Computed values

Task: estimate the PBE result for ordered Cs0.75Li0.25Pb in #115 (non-spin-polarized).
Answer: volume 48.5 Å³/atom

Q: What does r2SCAN give for Sr2Cu8Ga9 in R-3m?
A: The volume is 16.0 Å³/atom.

Q: What does r2SCAN give for ordered Hf0.5Zr0.5Si2 in #119?
A: The volume is 16.5 Å³/atom.

Q: What does r2SCAN+U give for cobalt dioxide (CoO2) in #46?
A: The volume is 19.6 Å³/atom.
Measurements on CoO2 (Cm) find a volume of 10.12 Å³/atom (diffraction).

Q: What does rev-vdW-DF2 give for scheelite-type rubidium periodate?
A: The volume is 19.0 Å³/atom.
Experiment gives it a volume of 19.04 Å³/atom (diffraction).

Task: estimate the r2SCAN result for Ta3Re2GeSi2 in Cmcm.
Answer: volume 15.6 Å³/atom

Task: estimate the r2SCAN result for CsAgTe in #194.
Answer: volume 37.8 Å³/atom

Q: What does r2SCAN give for Ti4Al2CN in P-3m1?
A: The volume is 13.5 Å³/atom.

Q: What does r2SCAN+rVV10 give for LiSr2Mg2N3 in #166?
A: The volume is 16.3 Å³/atom.

Q: What does r2SCAN+U give for La2MnVO6 in #12?
A: The volume is 12.5 Å³/atom.

Task: estimate the r2SCAN+rVV10 result for Cs2TlScF6 in Fm-3m.
Answer: volume 20.1 Å³/atom

Q: What does HSE06 give for calcium carbonate (CaCO3) in #160?
A: The volume is 11.6 Å³/atom.
Experimentally, CaCO3 (R-3c) has a volume of 12.25 Å³/atom (diffraction).

Q: What does r2SCAN+D4 give for La2GeBr2 in #166?
A: The volume is 34.0 Å³/atom.

Q: What does PBE give for KNa5O3 in #11?
A: The volume is 16.5 Å³/atom.

Task: estimate the r2SCAN result for Ba2Zn3Sn in #191.
Answer: volume 30.3 Å³/atom

Q: What does PBE give for Ti5Nb2In2B10 in P3m1?
A: The volume is 11.1 Å³/atom.